At the r²SCAN+U level, Nd2Cu2O5 (Pbam) shows an energy of formation of -2.4 eV per atom.
According to DFT (r2SCAN), Nd2Zr3N3 (P2_1/c) has an energy of formation of -1.4 eV per atom.
At the r²SCAN+U+rVV10 level, AgFeO(SeO3) (P2_12_12_1) shows an energy of formation of -1.0 eV per atom.
At the r²SCAN+rVV10 level, Pt2GaSe5F (Pmm2) shows an energy of formation of -0.8 eV per atom.
At the r²SCAN+rVV10 level, alpha-quartz GeO2 (P3121) shows an energy of formation of -1.8 eV per atom. In the lab, it shows a formation enthalpy of -550 kJ/mol, or -1.9 eV/atom (298 K, thermochemical tables).
According to r²SCAN+rVV10, Co3In2P4 (Pmc2_1) has an energy of formation of -0.3 eV per atom.
At the DFT (r2SCAN) level, Lu3Fe2AlSi2 (Cmcm) shows an energy of formation of -0.5 eV per atom.
At the r²SCAN+rVV10 level, La2FeTe4 (P-1) shows an energy of formation of -1.3 eV per atom.
According to r²SCAN+rVV10, Cu(SO2)4(AsF6)2 (P2_1/c) has an energy of formation of -1.7 eV per atom.
At the DFT (r2SCAN) level, Pd3S4 (Fd-3m) shows an energy of formation of -0.3 eV per atom.
At the DFT (r2SCAN) level, Sr3Y2Sb4 (C2/c) shows an energy of formation of -1.3 eV per atom.
According to DFT (r2SCAN), Ca3Y2Sb4 (P4_12_12) has an energy of formation of -1.3 eV per atom.
According to r²SCAN+rVV10, Zn3AlSb3 (P3) has an energy of formation of -0.1 eV per atom.
At the DFT (r2SCAN) level, Sr3WCr2MnCu2 (Cmcm) shows an energy of formation of 0.1 eV per atom.
According to DFT (r2SCAN), Al2BN3 (C2) has an energy of formation of -1.2 eV per atom.
At the r²SCAN+rVV10 level, YCuNiS4 (P3m1) shows an energy of formation of -1.0 eV per atom.